Simulation summary

formula  symmetry  case  functional  remark  result  measured
F4Sn  I4/mmm  (001)-plane biaxial strain: +1.6%  LDA  -  hole mass (harmonic mean over directions) 2.967 m_e; energy relative to the unstrained cell 5.448 meV/atom; mean in-plane stress, positive in tension 4.805 GPa  -
F3Fe  Pm-3m  (001)-plane biaxial strain: -0.8%  LDA  -  net magnetic moment 1.15 μB per atom  -
Mg2SeTe  R3m  -  MACE-MPA-0 (machine-learned potential)  -  shear modulus (Hill average) 14.58 GPa; Young's modulus (Hill average) 39.30 GPa; elastic constant C11 66.64 GPa; elastic constant C12 31.99 GPa; elastic constant C13 28.97 GPa; elastic constant C33 73.35 GPa  -
NaBaZrBiO6  I-4m2  -  mBJ  -  calculated band gap 2.41 eV  -
HfSi4Ti3  Pm  strained +2.25% in shear between [100] and [010]  r2SCAN  -  density of states within about 0.4 eV of the Fermi level 0.351 states/eV per atom; energy relative to the unstrained cell 3.695 meV/atom; shear stress 3.430 GPa  -
Fe2Co2PtNi3  Pmm2  -  EAM (force field)  -  volume 11.4 Å³ per atom  -
BaClP  Cc  (001)-plane biaxial strain: -1%  PBEsol  -  energy relative to the unstrained cell 1.018 meV/atom; mean in-plane stress, positive in tension -0.510 GPa  -
La3NbO7  Cmcm  (001)-plane biaxial strain: -2.4%  PBEsol  -  energy relative to the unstrained cell 14.21 meV/atom; mean in-plane stress, positive in tension -6.576 GPa  -
CsF2Na  R-3m  -  SevenNet-0+D3(BJ) (machine-learned potential)  without LO-TO splitting  highest zone-center phonon frequency 265 cm⁻¹  -
C6CrHf2Ta3  Cm  -  MACE-MPA-0 (machine-learned potential)  -  formation energy -0.64 eV per atom  -
cubic F6K2Si  Fm-3m  +3% biaxial strain parallel to (001), zero out-of-plane strain  r2SCAN  -  calculated band gap 8.26 eV  unstrained F6K2Si (Fm-3m): optical gap 9.6 eV (powder, 7.3 K, exciton peak in synchrotron VUV luminescence excitation spectrum)
Sn3SiO8  R-3  +1.6% biaxial strain in the (0001) plane  PBEsol  -  hole mass (harmonic mean over directions) 2.100 m_e; energy relative to the unstrained cell 7.755 meV/atom; mean in-plane stress, positive in tension 7.818 GPa  -
gamma-N5P3  -  -  PBEsol  -  longest distance from P to its first shell of neighbours 1.747 Å  -
t-Te  -  -  PBE+rVV10L  -  lowest optical phonon at the zone centre (negative if imaginary) 80.65 cm⁻¹  -
CdO  F-43m  -  PBE  -  bulk modulus 94 GPa  CdO (Fm-3m): bulk modulus 150 GPa (powder, high-pressure X-ray diffraction)
LiNaO4Ta2  P-3m1  (0001)-plane biaxial strain: +1.6%  PET-OMat-S (machine-learned potential)  -  energy relative to the unstrained cell 8.122 meV/atom; mean in-plane stress, positive in tension 7.497 GPa  -